HSE12+SOC predicts that the (110) face of RbAuC₂ (rubidium gold carbide) (P4/mmm) (12.6 Å thick film) has a calculated smallest direct gap of 3.001 eV.

HLE17 predicts that the (100) face of AgBiF₄ (silver bismuth fluoride) (I4₁md) (11.5 Å thick film) has a calculated smallest direct gap of 3.532 eV.

r2SCAN predicts that the (100) face of Pb₄SnS₅ (lead tin sulfide) (I4/m) (9.3 Å thick film) (remark: doubtful: the cells may differ in a second way, such as a distortion that only some of them made, so their differences needn't come from the stated change) has a calculated smallest direct gap of 1.354 eV.

HSE06 gives intermetallic Li₃AcBi₂ (P3̄m1) a calculated smallest direct gap of 1.155 eV and a hole mass (harmonic mean over directions) of 0.203 m_e.

r2SCAN gives a slab cut parallel to the (010) plane of Sr₂ScSbO₆ (ca. 11 Å thick) a calculated smallest direct gap of 2.827 eV.

PBEsol gives a (010) film of CaPb2Te3 (about 10 Å thick, with Sr for the outermost Ca) a calculated smallest direct gap of 1.287 eV.

HISS gives a GeSi₅(001) slab (P2₁/m) (H-capped slab of thickness 9.5 Å) a calculated smallest direct gap of 1.975 eV.

HSE06+D3 predicts that a 2D sheet of ZrSSe (Pmn2₁) (1L nanosheet) has a calculated smallest direct gap of 1.597 eV.

r2SCAN+SOC gives the (100) face of BaCaGe (barium calcium germanide) (Pnma) (4.2 Å thick film) a calculated smallest direct gap of 0.467 eV.

HSEsol gives SrCF (C2/m) a calculated smallest direct gap of 5.119 eV.

HISS+SOC gives a 2D sheet of BiSbSeTe₂ (R3̄m) (3 monolayers) a calculated smallest direct gap of 0.160 eV.

r2SCAN gives a slab cut parallel to the (001) plane of TlCO₂H (≈9 Å thick, O → Se substitution at the outermost O sites) a calculated smallest direct gap of 2.439 eV.

HISS gives the (100) surface of SrYSe2F (P4/nmm) (6.1 Å film) a calculated smallest direct gap of 0.473 eV.

LDA gives the (001) surface of Pb3S2Br2 (C2/m) (7.6 Å film) a calculated smallest direct gap of 1.598 eV.

In the lab, bulk GeO2 (rutile, P42/mnm) shows a band gap of 4.68 eV (10 K, optical absorption). HSEsol predicts that the (010) face of germanium dioxide (GeO₂) (Pna2₁) (10.8 Å thick film) has a calculated smallest direct gap of 4.033 eV.

HSE06 predicts that VN (I41md) has a calculated smallest direct gap of 0.621 eV.